Within PBEsol, CaAl2Te4 (space group P4/nbm) (remark: doubtful) is found to have a me* of 0.24 m₀.
monoclinic ZnBr3 (space group C2, No. 5) (fixed CdBr3 cell) was studied in HSE12 (remark: doubtful: it relaxed to a cell whose proportions differ from the given one's by over 8%), where its min. optical phonon freq. at Γ (imag. as negative) equals 21.08 cm⁻¹.
Within PET-MAD-S 1.6 (machine-learned potential), orthorhombic ordered In0.5Ga0.5As (space group Pmn2_1, No. 31) is found to have an average κL at 300 K of 15.91 W m-1 K-1 and a lattice thermal conductivity (κxx + κyy + κzz)/3 at 300 K with one isotope per element of 16.01 W m-1 K-1. Experiment gives In0.5Ga0.5As (alloy, F-43m) a thermal conductivity of 0.05 W/(cm K) (polycrystal, lattice part, minimum of the alloy series).
InB2N2P (space group I-4m2) was studied in PBEsol, where its c44 equals 127.9 GPa, its Poisson's ratio νH in the Hill approximation equals 0.242, its empirical-model Hv equals 17.78 GPa, its longitudinal acoustic velocity (polycrystalline average) equals 8.255 km/s, its speed of sound (shear waves, polycrystal) equals 4.817 km/s and its θD from elastic constants equals 722.8 K.
Within PBEsol, tetragonal Cu2La2GeSi (space group P4mm, No. 99) is found to have a min. optical phonon freq. at Γ (imag. as negative) of 80.24 cm⁻¹, an ab-plane electron-phonon resistivity at 300 K of 48.81 μΩ cm, a phonon-limited resistivity along the c axis at 300 K of 188.7 μΩ cm, an electron-phonon interaction constant lambda of 0.357 and an average distance an electron travels between collisions at 300 K of 4.956 nm.
rhombohedral NiV3Ti2 (space group R-3m, No. 166) was studied in vdW-DF2, where its near-Fermi-level density of states (DOS, window half-width ≈ 0.2 eV) equals 1.088 states/eV per atom.
MgSiF6 (space group Fm-3m) was studied in N12, where its Voigt–Reuss–Hill shear modulus equals 52.88 GPa, its E_Hill equals 133.7 GPa, its c11 equals 223.2 GPa, its c12 equals 30.16 GPa and its c44 equals 34.51 GPa.
monoclinic HfGe3O8 (space group C2/m, No. 12) was studied in r2SCAN, where its average volume per atom equals 10.1 Å³ per atom.
orthorhombic BeCdSSe (space group Pmn2_1, No. 31) (+1.6% isotropic strain within the (001) plane) was studied in PBEsol+D3(BJ), where its calculated band-gap energy equals 1.81 eV.
Within M11, elpasolite cesium silver bismuth bromide (+1.5% (001) biaxial strain, out-of-plane dimension fixed) is found to have a calculated Eg^dir of 7.866 eV. Experiment gives Cs2AgBiBr6 (Fm-3m) a smallest direct gap of 2.5 eV (film, optical absorption).
rhombohedral Mg2Zr3 (space group R-3m, No. 166) was studied in MACE-MPA-0 (machine-learned potential), where its c44 equals 34.35 GPa, its Poisson's ratio νH in the Hill approximation equals 0.338, its longitudinal acoustic velocity (polycrystalline average) equals 4.700 km/s, its speed of sound (shear waves, polycrystal) equals 2.328 km/s and its θD from elastic constants equals 276.2 K.
orthorhombic CoSiSO2 (space group Pmc2_1, No. 26) (at 4 GPa) was studied in r2SCAN+rVV10 (remark: without LO-TO splitting), where its highest-frequency Γ mode without LO–TO splitting equals 966 cm⁻¹.